Computed values

Task: estimate the r2SCAN meta-GGA result for AlRh2Ti (space group I4/mmm, tetragonal).
Answer: ρλ along the c-axis 5.584 10⁻¹⁶ Ω m²

Task: estimate the r2SCAN meta-GGA result for perovskite InBiO3 (space group Pna21, orthorhombic) (+1% biaxial strain in the (010) plane).
Answer: cell volume per atom 14 Å³/atom
When unstrained InBiO3 (Pna21) is measured, the volume is 13.99 Å³/atom (diffraction).

Q: What does r2SCAN meta-GGA give for FeIr2Mg3 (space group P4/mmm) (remark: not the ground state)?
A: The net spin moment is 0.5 μB per atom.

Task: estimate the MACE-MPA-0 (machine-learned potential) result for AlPtSr2 (space group R3m, rhombohedral).
Answer: cell volume per atom 34 Å³/atom

Task: estimate the PET-MAD-S 1.6 (machine-learned potential) result for CaHfIrAl (space group F-43m).
Answer: formation energy -0.5 eV per atom

Q: What does vdW-DF3-opt1 give for ZrHf3C2S2 (space group P3m1, trigonal)?
A: The density of states within about 0.2 eV of the Fermi energy is 0.197 states/eV per atom.

Q: What does MS0 give for SnS2 (space group P21, monoclinic)?
A: The cell volume per atom is 31 Å³/atom.

Task: estimate the r2SCAN+D3(BJ) result for In2CaSe4 (space group I422, tetragonal).
Answer: formation energy -1.1 eV per atom

Q: What does DFT (PBEsol) give for SnSi9 (space group I-4, tetragonal) (remark: doubtful)?
A: The effective mass of electrons is 0.25 m_e.

Q: What does DFT-LDA give for Ag3Ni2Zr (space group P6/mmm, hexagonal)?
A: The formation energy is 0.2 eV per atom.

Q: What does r2SCAN+D3(BJ) give for YNbO4 (space group Cmcm)?
A: The calculated energy band gap is 4.8 eV.
Measurements on YNbO4 (C2/c) find a band gap of 4.4 eV (transmittance).

Q: What does r2SCAN meta-GGA give for Si2CGe (space group Pmn21)?
A: The cell volume per atom is 15 Å³/atom.

Q: What does HSE06 hybrid DFT give for Ga2AgS3I (space group Cm, monoclinic)?
A: The a-axis lattice constant is 12.91 angstrom, the lattice constant b is 3.757 angstrom, the lattice parameter c is 7.334 angstrom, the density ρ is 4.443 g/cm^3, the average nearest-neighbor distance is 2.355 angstrom and the interaxial angle β in the conventional cell is 98.76 deg.

Task: estimate the DFT (PBEsol) result for BaSr3O4 (space group P63/mmc).
Answer: directionally averaged lattice thermal conductivity κ_L at 300 K 3.549 W m⁻¹ K⁻¹, lattice thermal conductivity perpendicular to the c axis at 300 K 3.164 W m⁻¹ K⁻¹, lattice thermal conductivity in the c direction at 300 K 4.318 W m⁻¹ K⁻¹ and Tr(κ_L)/3 at 300 K with zero isotopic mass variance 3.555 W m⁻¹ K⁻¹

Task: estimate the DFT (PBEsol) result for 4H-SiC (-3.6% biaxial strain in the (0001) plane).
Answer: cell volume per atom 10 Å³/atom
As measured, unstrained SiC (R3m) has a volume of 10.35 Å³/atom (diffraction).

Task: estimate the r2SCAN+rVV10 result for PtSr2O4 (space group Imma, orthorhombic).
Answer: hole conductivity effective mass (directional harmonic mean) 1.784 m_e